According to PBE0, AgGaSeS [#24] (cell parameters taken from AgInSeS) has a calculated band-gap energy of 1.96 eV. In the lab, AgGaSeS (alloy, I-42d) shows a band gap of 2.33 eV (nanostructure, UV-vis absorption edge extrapolation).
At the DFT (PBE) level, h-MgO shows an atomic volume of 11.3 Å³/atom. Experimentally, MgO (Fm-3m) has a volume of 9.34 Å³/atom (diffraction).
At the DFT (PBE) level, Tl2WCl6 [Fm-3m] shows a crystallographic density Dx of 5.236 g/cc, a mean nearest-neighbour distance of 2.640 Å, a unit cell dimension a of 10.07 Å and a Tl-site bond length averaged over the 12 nearest neighbours of 3.564 Å. In the lab, it shows a = 9.87 Å (diffraction).
According to SCAN, Nb4VN5 [R-3m] has a calculated band-gap energy of 0.00 eV.